We ran r2SCAN on Li₂PbSiO₄ (#121) and found that its cell volume per atom is 11.5 Å³ per atom.
When Y₃InO₆ (#206) is calculated with r2SCAN, the cell volume per atom is 14.5 Å³ per atom.
We ran r2SCAN on orthorhombic MgSiN₂ and found that its cell volume per atom is 10.6 Å³ per atom.
Experiment gives RbCaH3 (Pm-3m) a volume of 18.80 Å³/atom (diffraction). We ran r2SCAN on perovskite RbCaH₃ and found that its cell volume per atom is 18.4 Å³ per atom.
When Ba3P6O6N8 (P-3) is measured, the volume is 13.03 Å³/atom (297 K, diffraction). When Ba₃P₆O₆N₈ (#147) is calculated with r2SCAN0, the cell volume per atom is 12.9 Å³ per atom.
We ran r2SCAN on Co₂CuGe₂ (#156) and found that its cell volume per atom is 13.0 Å³ per atom.
When V₃GaC (#63) is calculated with r2SCAN, the cell volume per atom is 12.0 Å³ per atom.
We ran r2SCAN on NaAlO2 (Fd-3m) and found that its cell volume per atom is 15.6 Å³ per atom.
When Ti₂NbMo₂ (#166) is calculated with revTPSS, the cell volume per atom is 16.1 Å³ per atom.
We ran r2SCAN on Tc₃Pt (#194) and found that its cell volume per atom is 14.3 Å³ per atom.
When Th3Bi2N2 (C2/m) is calculated with r2SCAN, the cell volume per atom is 25.7 Å³ per atom.
When NiGeTeO₆ (#163) is calculated with r2SCAN+U, the cell volume per atom is 10.6 Å³ per atom.
We ran r2SCAN on Fe₂Si (#164) and found that its cell volume per atom is 10.5 Å³ per atom.
As measured, BaYAgTe3 (Cmcm) has a volume of 31.42 Å³/atom (diffraction). When BaYAgTe₃ (#63) is calculated with r2SCAN+rVV10, the cell volume per atom is 32.0 Å³ per atom.
Experiment gives Li2MnO3 (C2/m) a volume of 8.32 Å³/atom (diffraction). When layered Li₂MnO₃ is calculated with r2SCAN+U, the cell volume per atom is 8.2 Å³ per atom.
We ran r2SCAN on TiCr₂Ni₉ (#139) and found that its cell volume per atom is 11.1 Å³ per atom.
When HfMoSb₄ (#8) is calculated with HSE06, the cell volume per atom is 22.7 Å³ per atom.
We ran r2SCAN on Zr₃Se₄ (#65) and found that its cell volume per atom is 22.4 Å³ per atom.
We ran r2SCAN+rVV10 on KIrP (Cmce) and found that its cell volume per atom is 24.7 Å³ per atom.
In experiments on KSbO3 (R-3), the volume is 15.11 Å³/atom (diffraction). When KSbO3 (R-3) is calculated with r2SCAN, the cell volume per atom is 15.4 Å³ per atom.
We ran r2SCAN+U on MnTi₂O₅ (#63) and found that its cell volume per atom is 11.8 Å³ per atom.
In experiments on Ag3AsS4 (Pmn21), the volume is 22.33 Å³/atom (diffraction). When Ag₃AsS₄ (#31) is calculated with r2SCAN+rVV10, the cell volume per atom is 21.8 Å³ per atom.
We ran r2SCAN on Hf₂ZnC (#63) and found that its cell volume per atom is 15.6 Å³ per atom.
In the lab, YBO3 (Cmcm) shows a volume of 10.89 Å³/atom (diffraction). When YBO3 (Pnma) is calculated with HSE06, the cell volume per atom is 10.7 Å³ per atom.